Calculated properties

compound  symmetry  case  method  remark  result  measured
Sc4CAs2  I4/mmm  constrained to the Sc4CSb2 lattice  HSEsol  -  density of states within about 0.2 eV of the Fermi level 0.732 states/eV per atom  -
ordered Ta1.5Nb0.5WAg  Pmm2  at a pressure of 12 GPa  r2SCAN+SOC  -  density of states within about 0.2 eV of the Fermi level 0.763 states/eV per atom  -
Nb2Ir3  I4/mmm  -  DFT-r2SCAN  -  density of states within about 0.2 eV of the Fermi level 0.823 states/eV per atom  -
V8Ni  I4/mmm  -  DFT-r2SCAN  -  density of states within about 0.2 eV of the Fermi level 0.975 states/eV per atom  -
ZnGa5  Cmmm  -  vdW-DF3-opt1  -  density of states within about 0.2 eV of the Fermi level 0.352 states/eV per atom  -
La2TiZnAs2O2  P-4m2  -  PBEsol+U  -  density of states within about 0.2 eV of the Fermi level 0.461 states/eV per atom  -
Cr3Co  Pm-3n  uniaxial [001] strain of -0.8%  HSEsol  -  density of states within about 0.2 eV of the Fermi level 0.384 states/eV per atom; spin polarisation near the Fermi level 41.54 %; largest spin moment on one atom 1.892 μB  -
Sr2RhFeGe2  P-4m2  -  DFT-PBEsol  -  density of states within about 0.2 eV of the Fermi level 0.696 states/eV per atom  -
Co3CuAl4  Pmmm  on the lattice of Rh3CuAl4  DFT-r2SCAN  -  density of states within about 0.2 eV of the Fermi level 0.292 states/eV per atom; spin polarisation near the Fermi level 16.34 %; largest spin moment on one atom 1.100 μB  -
Au4Ga3Pb3  P3m1  -  DFT-HSE06  -  density of states within about 0.2 eV of the Fermi level 0.298 states/eV per atom  -
barium titanium selenide  P63/mmc  uniaxial [0001] strain of -1%  DFT-r2SCAN  doubtful  density of states within about 0.2 eV of the Fermi level 0.299 states/eV per atom  -
Re3Ge  I4/mmm  -  DFT-HSE06  -  density of states within about 0.2 eV of the Fermi level 0.885 states/eV per atom; mean Fermi velocity 4.841 10⁵ m/s  -
TaSiGe  P3112  uniaxial [0001] strain of -1.6%  optB86b-vdW  -  density of states within about 0.2 eV of the Fermi level 0.338 states/eV per atom  -
Ti2Mn2VNiAl2  P-4m2  -  DFT-PBEsol  doubtful  density of states within about 0.2 eV of the Fermi level 0.921 states/eV per atom; largest spin moment on one atom 2.027 μB  -
Nb4CrMoB4  P4/m  -  DFT-r2SCAN  -  density of states within about 0.2 eV of the Fermi level 0.315 states/eV per atom  -
dicobalt boride  P63/mmc  -  DFT (LDA)  -  density of states within about 0.2 eV of the Fermi level 1.042 states/eV per atom; spin polarisation near the Fermi level -31.05 %; largest spin moment on one atom 0.527 μB  Co2B (tetragonal CuAl2-type, I4/mcm): ordered moment = 0.8 μB (for Co)
MnFe7  I4/mmm  +5.4% shear strain between [100] and [001]  DFT-PBEsol  -  density of states within about 0.2 eV of the Fermi level 0.999 states/eV per atom; spin polarisation near the Fermi level 42.62 %; largest spin moment on one atom 2.253 μB; energy relative to the unstrained cell 14.39 meV/atom; shear stress 7.868 GPa  -
Fe6GaCd  P4/mmm  on the lattice of Fe6GaIn  DFT-HSE06  doubtful: it relaxed to a cell whose proportions differ from the given one's by over 8%  density of states within about 0.2 eV of the Fermi level 0.369 states/eV per atom; spin polarisation near the Fermi level -32.85 %; shear modulus (Hill average) 39.80 GPa; Young's modulus (Hill average) 106.6 GPa; elastic constant C11 163.2 GPa; elastic constant C12 71.40 GPa  -
ordered Sc3Te0.5Se0.5  Amm2  biaxially strained by +3% in the (001) plane  DFT-HSE06  doubtful: the average over energy may be far from the value at the Fermi level itself, and can even change the other way  density of states within about 0.2 eV of the Fermi level 0.874 states/eV per atom  -
Hf2NbMo3  R-3m  biaxially strained by -2% in the (0001) plane  MVS  -  density of states within about 0.2 eV of the Fermi level 0.517 states/eV per atom  -
Ru2AgCu5  P3m1  uniaxial [0001] strain of +3%  DFT-r2SCAN  -  density of states within about 0.2 eV of the Fermi level 0.732 states/eV per atom; energy relative to the unstrained cell 7.488 meV/atom; uniaxial stress, positive in tension 6.212 GPa  -
RuCo2Pt5Ni2  P2/m  -  PBEsol+SOC  -  density of states within about 0.2 eV of the Fermi level 1.292 states/eV per atom; largest spin moment on one atom 1.792 μB; largest orbital moment on one atom, in size 0.077 μB  -
Ti2Co3Rh3  R-3m  -  DFT (LDA)  -  density of states within about 0.2 eV of the Fermi level 1.269 states/eV per atom  -
MoNi3  Pmmn  -  r2SCAN+rVV10  -  density of states within about 0.2 eV of the Fermi level 0.742 states/eV per atom  -
B2 RuGa  -  -  GW (G₀W₀@PBEsol)  -  density of states within about 0.2 eV of the Fermi level 0.855 states/eV per atom; mean Fermi velocity 5.214 10⁵ m/s  -
Sc2FeGa4Sn2  I4/mmm  +1.5% biaxial strain in the (001) plane, other dimensions held  DFT-r2SCAN  doubtful  density of states within about 0.2 eV of the Fermi level 0.244 states/eV per atom  -
KIn2TiCl6  R3  uniaxial [1-100] strain of -2%  DFT-PBEsol  -  density of states within about 0.2 eV of the Fermi level 0.696 states/eV per atom; spin polarisation near the Fermi level 100 %; largest spin moment on one atom 0.870 μB  -
Co2Ag2Cu3  Cm  -  HSEsol  -  density of states within about 0.2 eV of the Fermi level 0.256 states/eV per atom; spin polarisation near the Fermi level -17.17 %; largest spin moment on one atom 2.305 μB  -
Sr2RhCdN  P4/mmm  uniaxial [001] strain of +2%  DFT (LDA)  -  density of states within about 0.2 eV of the Fermi level 0.404 states/eV per atom; energy relative to the unstrained cell 6.638 meV/atom; uniaxial stress, positive in tension 4.826 GPa  -
Mg4RuAg3  P4/mmm  -  DFT (LDA)  -  density of states within about 0.2 eV of the Fermi level 0.551 states/eV per atom  -
HfAu5  Cmmm  constrained to the HfRh5 lattice  DFT-PBEsol  -  density of states within about 0.2 eV of the Fermi level 0.486 states/eV per atom  -
Au2InGa2  P63/mmc  +2% uniaxial strain along [0001]  DFT-PBEsol  -  density of states within about 0.2 eV of the Fermi level 0.318 states/eV per atom; energy relative to the unstrained cell 2.892 meV/atom; uniaxial stress, positive in tension 2.458 GPa  -